{"compound": "TaBiSr₂O₆", "space_group": "Fm-3m, #225", "method": "r²SCAN", "theoretical smallest direct gap [eV]": 2.639}
{"compound": "COSe", "space_group": "R3m", "system": "at 4 GPa", "method": "rVV10", "theoretical smallest direct gap [eV]": 3.235}
{"compound": "PbCdSeTe", "space_group": "P4/nmm, #129", "method": "HSE12s", "theoretical smallest direct gap [eV]": 1.544}
{"compound": "BaMoO4", "space_group": "I41/amd", "method": "HSE06", "theoretical smallest direct gap [eV]": 5.569, "shear modulus (Hill average) [GPa]": 15.07, "Young's modulus (Hill average) [GPa]": 41.31, "elastic constant C11 [GPa]": 95.31, "elastic constant C12 [GPa]": 15.71, "elastic constant C13 [GPa]": 34.33, "observed": "BaMoO4 (I41/a): band gap = 4.43 eV (Urbach fit of absorption edge)"}
{"compound": "cadmium hafnate (CdHfO₃)", "space_group": "R-3, #148", "system": "on the lattice of CaHfO3", "method": "DD-RSH-CAM", "theoretical smallest direct gap [eV]": 5.736}
{"compound": "Sr2AlNbO6", "space_group": "P4/mmm", "method": "PBEsol", "theoretical smallest direct gap [eV]": 1.149}
{"compound": "Ga₂TeS", "space_group": "P-3m1, #164", "system": "+1.6% uniaxial strain along [1-100], other dimensions held", "method": "HSE06+D3", "theoretical smallest direct gap [eV]": 0.652, "energy relative to the unstrained cell [meV/atom]": 1.619, "uniaxial stress, positive in tension [GPa]": 1.446}
{"compound": "TiFr₂H₆", "space_group": "P-3m1, #164", "system": "on the lattice of Fr2HfH6", "method": "r²SCAN", "theoretical smallest direct gap [eV]": 1.717}
{"compound": "LaYSn2Sb2O12", "space_group": "P31m", "system": "+2.25% biaxial strain in the (0001) plane", "method": "HSE06", "theoretical smallest direct gap [eV]": 3.369}
{"compound": "kesterite-type Cu₂ZnGeSe₄", "method": "N12-SX", "theoretical smallest direct gap [eV]": 1.154, "median energy of the optical transitions [eV]": 4.768, "observed": "band gap = 1.38 eV (powder, diffuse reflectance)"}
{"compound": "Al₃BN₃P", "space_group": "Cm, #8", "method": "HSE06", "theoretical smallest direct gap [eV]": 0.810}
{"compound": "Al₅GaP₆", "space_group": "P31m, #157", "method": "GW (G0W0 from PBE)", "theoretical smallest direct gap [eV]": 2.900}
{"compound": "KrF₃", "space_group": "P2₁/c, #14", "system": "at 0.5 GPa", "method": "MN15", "theoretical smallest direct gap [eV]": 6.706}
{"compound": "t-selenium", "method": "r2SCAN+D3(BJ)", "remark": "doubtful: it relaxed to a cell whose proportions differ from the given one's by over 8%", "theoretical smallest direct gap [eV]": 1.283, "observed": "smallest direct gap = 1.95 eV (at an unstated temperature)"}
{"compound": "Ag2CdSiSe2Te2", "space_group": "C2", "method": "HSEsol", "theoretical smallest direct gap [eV]": 1.173}
{"compound": "Rb2MgBr2Cl2", "space_group": "I4/mmm", "system": "on the lattice of Cs2MgBr2Cl2", "method": "PBEsol", "theoretical smallest direct gap [eV]": 4.165}
{"compound": "Sr3AsClBr2", "space_group": "P4/mmm", "system": "+1% biaxial strain in the (001) plane", "method": "HSE06", "theoretical smallest direct gap [eV]": 2.350, "hole mass (harmonic mean over directions) [m_e]": 0.415, "energy relative to the unstrained cell [meV/atom]": 1.545, "mean in-plane stress, positive in tension [GPa]": 0.804}
{"compound": "NaYCo4O8", "space_group": "F-43m", "system": "-1% biaxial strain in the (001) plane", "method": "LDA", "theoretical smallest direct gap [eV]": 0.799}
{"compound": "C₄Cl₆Ge₂O₄Ru", "space_group": "P2₁/c, #14", "system": "at 4 GPa", "method": "LDA", "theoretical smallest direct gap [eV]": 3.072}
{"compound": "cubic potassium tantalate", "system": "+1.5% shear strain between [110] and [001]", "method": "DD-RSH-CAM", "theoretical smallest direct gap [eV]": 4.905, "observed": "unstrained KTaO3 (Pm-3m): smallest direct gap = 4.35 eV (single crystal, spectroscopic ellipsometry)"}
{"compound": "tin selenide (SnSe)", "space_group": "P2₁/m, #11", "method": "SOGGA", "theoretical smallest direct gap [eV]": 0.500, "observed": "SnSe (orthorhombic (GeS-type, Pnma)): smallest direct gap = 1.07 eV (single crystal, 20 K, photoreflectance)"}
{"compound": "platinum disulfide (PtS₂)", "space_group": "P6₃mc, #186", "system": "on the lattice of PbS2", "method": "HSE06", "theoretical smallest direct gap [eV]": 1.530, "hole mass (harmonic mean over directions) [m_e]": 0.984}
{"compound": "alpha-Bi2SeO5", "space_group": "Aem2", "system": "+1.5% biaxial strain in the (010) plane", "method": "HSE06+D3(BJ)", "theoretical smallest direct gap [eV]": 4.248}
{"compound": "AlIn₄P₄Sb", "space_group": "Imm2, #44", "system": "+3% biaxial strain in the (001) plane", "method": "r²SCAN", "theoretical smallest direct gap [eV]": 0.692}